First-principles data

DFT (PBEsol) predicts that zinc metasilicate (R3c) has an energy of formation of -2.18 eV/atom. Measurements on ZnSiO3 (phase not stated) find a formation enthalpy of -2.612 eV/atom (298 K). DFT (r2SCAN) gives MgCdZn2O4 (Pm) (remark: doubtful: it includes the strain energy of another functional's geometry) an energy of formation of -1.82 eV/atom. DFT (PBE) gives Ga4AsP3 (P-43m) an energy of formation of -0.40 eV/atom. revPBE+D3(BJ) predicts that In2GaAlP4 (Cm) (remark: doubtful: it includes the strain energy of another functional's geometry) has an energy of formation of -0.24 eV/atom. SevenNet-0 (machine-learned potential) predicts that BaCa (Pm-3m) has an energy of formation of -0.02 eV/atom. MACE-MPA-0 (machine-learned potential) gives ZnCuRh4O8 (F-43m) an energy of formation of -0.94 eV/atom. DFT (r2SCAN) predicts that CdCo3O4 (Pm) (remark: not the ground state; doubtful: it includes the strain energy of another functional's geometry) has an energy of formation of -1.03 eV/atom. SevenNet-0 (machine-learned potential) predicts that La2YLuO6 (P3m1) has an energy of formation of -3.49 eV/atom. LAK predicts that LuScSi2O7 (C2) (remark: doubtful: it includes the strain energy of another functional's geometry) has an energy of formation of -3.52 eV/atom. SevenNet-l3i5+D3(BJ) (machine-learned potential) gives hafnium silicate (P2) an energy of formation of -3.04 eV/atom. As measured, HfSiO4 (hafnon (zircon structure), I41/amd) has a formation enthalpy of -2050.6 kJ/mol (298 K, drop solution calorimetry). DFT (PBEsol) predicts that Pb2TiZrO6 (P4/mmm) (remark: doubtful: it includes the strain energy of another functional's geometry) has an energy of formation of -2.41 eV/atom. DFT (PBE) gives MgPbS2 (P4/mmm) (remark: doubtful: it includes the strain energy of another functional's geometry) an energy of formation of -0.82 eV/atom. RPBE predicts that Hg2Zn2S3Se (P3m1) has an energy of formation of -0.52 eV/atom. PET-OMAD-S (machine-learned potential) gives Hf2CSi (R-3m) an energy of formation of -0.81 eV/atom. DFT-LDA gives Ta3AlC2 MAX phase (remark: doubtful: it includes the strain energy of another functional's geometry) an energy of formation of -0.63 eV/atom. SevenNet-0 (machine-learned potential) gives PbHfO2S (P4/mmm) an energy of formation of -2.03 eV/atom. DFT (PBE) gives beta-silicon nitride (remark: doubtful: it includes the strain energy of another functional's geometry) an energy of formation of -1.09 eV/atom. As measured, Si3N4 (P63/m) has a formation enthalpy of -828 kJ/mol (powder, 298.15 K, fluorine combustion calorimetry). vdW-DF-cx predicts that IrNiGe2 (P2_1/m) has an energy of formation of -0.26 eV/atom. DFT (PBEsol) gives rock-salt TiN (Fm-3m) an energy of formation of -1.96 eV/atom. Measurements on TiN (Fm-3m) find a formation enthalpy of -337.86 kJ/mol (298 K). DFT (r2SCAN) predicts that B2NSb (R3m) has an energy of formation of 0.76 eV/atom. PBEsol+D3 gives Mg2SSe (P3m1) an energy of formation of -1.37 eV/atom. DFT-LDA predicts that PtSn2S6 (P-3m1) (remark: doubtful: it includes the strain energy of another functional's geometry) has an energy of formation of -0.51 eV/atom. DFT (PBEsol) predicts that MnCoNi6 (P4/mmm) has an energy of formation of -0.03 eV/atom. DFT (r2SCAN) gives Ga6Al2NAs7 (P3m1) (remark: doubtful: it includes the strain energy of another functional's geometry) an energy of formation of -0.40 eV/atom. r2SCAN+D3(BJ) predicts that Ga3AlP2Sb2 (Pmm2) (remark: doubtful: it includes the strain energy of another functional's geometry) has an energy of formation of -0.32 eV/atom. SCAN gives Zr4Si3Ge (P2/m) (remark: doubtful: it includes the strain energy of another functional's geometry) an energy of formation of -0.61 eV/atom. MACE-MPA-0 (machine-learned potential) gives AlBSb2 (R3m) an energy of formation of 0.27 eV/atom. DFT (r2SCAN) predicts that Y3Sc2Ga3N8 (Cm) has an energy of formation of -1.35 eV/atom. PET-OMAD-S (machine-learned potential) predicts that FeB-type titanium monoboride has an energy of formation of -0.89 eV/atom. In the lab, it shows a formation enthalpy of -38.3 kcal/mol (298 K, high-temperature equilibrium). PET-OMat-S (machine-learned potential) gives Pd5AuSn2 (Amm2) an energy of formation of -0.43 eV/atom. PW91 gives a sheet of tin diselenide an energy of formation of -0.35 eV/atom. rev-vdW-DF2 gives SnHfMoSe6 (P3m1) an energy of formation of -0.64 eV/atom.